DFT (r2SCAN) predicts that wurtzite GaP (+0.5% biaxial strain in the (11-20) plane) has an a-axis length of 3.854 angstrom, a c lattice constant of 6.368 angstrom, a calculated density of 4.097 g/cm³, an average nearest-neighbor distance of 2.361 angstrom, a shortest center-to-vertex distance in the P coordination polyhedron of 2.361 angstrom and a longest P bond length in the first coordination shell of 2.378 angstrom. When GaP (P63mc) is measured, a = 3.839, c = 6.34 Å (nanostructure, powder X-ray diffraction). When unstrained GaP (zincblende, F-43m) is measured, the density is 4.136 g/cm³. DFT (r2SCAN) predicts that Ta5Ag intermetallic in P2/m has an a-axis length of 3.402 angstrom, a lattice parameter b of 4.645 angstrom, a c lattice constant of 6.982 angstrom, a calculated density of 15.72 g/cm³, an average nearest-neighbor distance of 2.819 angstrom and a mean Ag–neighbor distance (14 nearest neighbors) of 3.042 angstrom. DFT (r2SCAN) predicts that chalcopyrite As2SnZn has an a-axis length of 5.864 angstrom, a c lattice constant of 11.77 angstrom, a calculated density of 5.481 g/cm³ and an average nearest-neighbor distance of 2.505 angstrom. When it is measured, a = 5.851, c = 11.703 Å (experimental value quoted from earlier work) and the density is 5.53 g/cm³ (298 K, pycnometry). DFT (r2SCAN) predicts that SnSi3 (tin silicide) in P3m1 (at 1 GPa) has an a-axis length of 4.007 angstrom, a c lattice constant of 6.662 angstrom, a calculated density of 3.638 g/cm³, an average nearest-neighbor distance of 2.412 angstrom, a shortest center-to-vertex distance in the Si coordination polyhedron of 2.353 angstrom and a longest Si bond length in the first coordination shell of 2.595 angstrom. DFT (r2SCAN) gives Co4CuAgAl2 intermetallic in Cmmm (+4.5% biaxial strain in the (001) plane) an a-axis length of 5.506 angstrom, a c lattice constant of 5.170 angstrom, a calculated density of 7.155 g/cm³, an average nearest-neighbor distance of 2.538 angstrom, a longest Al bond length in the first coordination shell of 2.753 angstrom and a perpendicular strain ε_⊥ along the (001) normal of -2.950 %. DFT (r2SCAN) predicts that Ge3Si6Sn in R3m (-1.2% biaxial strain in the (0001) plane) has an a-axis length of 3.926 angstrom, a c lattice constant of 49.00 angstrom, a calculated density of 3.847 g/cm³, an average nearest-neighbor distance of 2.389 angstrom, a shortest center-to-vertex distance in the Si coordination polyhedron of 2.341 angstrom and a longest Si bond length in the first coordination shell of 2.493 angstrom. DFT (r2SCAN) gives Rb2AgRhH6 in P-3m1 (-3% biaxial strain in the (0001) plane) an a-axis length of 5.789 angstrom, a c lattice constant of 5.309 angstrom, a calculated density of 4.179 g/cm³, an average nearest-neighbor distance of 1.975 angstrom, a shortest center-to-vertex distance in the H coordination polyhedron of 1.671 angstrom and a longest H bond length in the first coordination shell of 1.671 angstrom. DFT (r2SCAN) predicts that Ba2LaRuO6 in P-1 (remark: not the ground state) has an a-axis length of 6.024 angstrom, a lattice parameter b of 6.026 angstrom, a c lattice constant of 6.058 angstrom, a calculated density of 6.464 g/cm³ and an average nearest-neighbor distance of 2.159 angstrom. DFT (r2SCAN) gives Nb5Fe intermetallic in P4/mmm an a-axis length of 3.240 angstrom, a c lattice constant of 9.694 angstrom, a calculated density of 8.493 g/cm³, an average nearest-neighbor distance of 2.782 angstrom and a mean Fe–neighbor distance (8 nearest neighbors) of 2.735 angstrom. DFT (r2SCAN) predicts that O4SiTi in Cmmm (at 20 GPa) has an a-axis length of 6.077 angstrom, a lattice parameter b of 6.130 angstrom, a c lattice constant of 2.745 angstrom, a calculated density of 4.545 g/cm³, an average nearest-neighbor distance of 1.780 angstrom and a shortest center-to-vertex distance in the Si coordination polyhedron of 1.745 angstrom. DFT (r2SCAN) predicts that Cs2O5P2S in Imm2 (+1% biaxial strain in the (001) plane) has an a-axis length of 6.865 angstrom, a lattice parameter b of 8.631 angstrom, a c lattice constant of 8.124 angstrom, a calculated density of 3.035 g/cm³, an average nearest-neighbor distance of 1.943 angstrom and a shortest center-to-vertex distance in the S coordination polyhedron of 2.139 angstrom. hybrid DFT (HSE06) gives K2TiWN4 (potassium titanium tungsten nitride) in I-4 an a-axis length of 5.749 angstrom, a c lattice constant of 8.436 angstrom, a calculated density of 4.358 g/cm³, an average nearest-neighbor distance of 2.121 angstrom and a mean K–neighbor distance (4 nearest neighbors) of 2.906 angstrom. DFT (r2SCAN) predicts that Pt2Al in I4/mmm has an a-axis length of 2.849 angstrom, a c lattice constant of 10.78 angstrom, a calculated density of 15.83 g/cm³ and an average nearest-neighbor distance of 2.585 angstrom. hybrid DFT (HSE06) predicts that Li3PS4 in P-43m has an a-axis length of 5.999 angstrom, a calculated density of 1.385 g/cm³ and an average nearest-neighbor distance of 2.200 angstrom. hybrid DFT (HSE06) predicts that Ba2LaTaO6 (barium lanthanum tantalum oxide) in C2/m (at 2.5 GPa) has an a-axis length of 10.44 angstrom, a lattice parameter b of 6.045 angstrom, a c lattice constant of 6.121 angstrom, a calculated density of 7.257 g/cm³, an average nearest-neighbor distance of 2.164 angstrom and a shortest center-to-vertex distance in the La coordination polyhedron of 2.367 angstrom. DFT (r2SCAN) predicts that HgGaAlS3Se in P1 has an a-axis length of 5.621 angstrom, a lattice parameter b of 5.681 angstrom, a c lattice constant of 6.479 angstrom, a calculated density of 4.744 g/cm³, an average nearest-neighbor distance of 2.329 angstrom and a mean S–neighbor distance (3 nearest neighbors) of 2.377 angstrom.